| Formula | Space group | Functional | Bulk modulus [GPa] | experimental value |
|---|---|---|---|---|
| Ti2GaO | No. 194 | DFT (PBEsol) | 171 | - |
| GeSbSe | No. 12 | r2SCAN+D4 | 23 | - |
| LaCu2Si2 | No. 139 | r2SCAN meta-GGA | 113 | - |
| Lu6Al2C | No. 225 | r2SCAN+rVV10 | 72 | - |
| Mg4Al | C2/m | r2SCAN+rVV10 | 46 | - |
| SrPdCd2 | Cmcm | r2SCAN meta-GGA | 49 | - |
| KZnAs | P4/nmm | r2SCAN+rVV10 | 34 | - |
| Pr2NbSbO8 | I-4m2 | r2SCAN meta-GGA | 121 | - |
| HfTi7V16O56 | No. 148 | r2SCAN meta-GGA | 21 | - |
| Li2Mn3F8 | No. 212 | r2SCAN+U | 47 | - |
| scheelite-type ScVO4 | No. 88 | r2SCAN meta-GGA | 174 | ScVO4 (zircon, I41/amd): bulk modulus 178 GPa (300 K, high-pressure powder XRD) |
| ZnHfO3 | No. 148 | r2SCAN meta-GGA | 173 | - |
| LuNi2Ge2 | No. 139 | r2SCAN meta-GGA | 135 | - |
| PdRh2Se4 | No. 227 | r2SCAN meta-GGA | 108 | - |
| ZrTaNi6 | P-6m2 | r2SCAN meta-GGA | 217 | - |
| PtCu5Al2 | No. 55 | r2SCAN meta-GGA | 165 | - |
| Ce3NpO8 | No. 166 | r2SCAN meta-GGA | 197 | - |
| ScZr3N | No. 221 | DFT (PBEsol) | 133 | - |
| HfCoZn | No. 63 | r2SCAN meta-GGA | 162 | - |
| MgNi3 | No. 221 | r2SCAN+rVV10 | 156 | - |
| La3Ni3Si7 | No. 38 | r2SCAN meta-GGA | 115 | - |
| CrMo31O48 | No. 146 | r2SCAN+U | 197 | - |
| BaSb2S4 | No. 14 | r2SCAN+rVV10 | 33 | - |
| D022 VPd3 | I4/mmm | r2SCAN meta-GGA | 185 | VPd3 (alloy, Fm-3m): bulk modulus 179.7 GPa (ultrasonic sound velocities at 10 MHz) |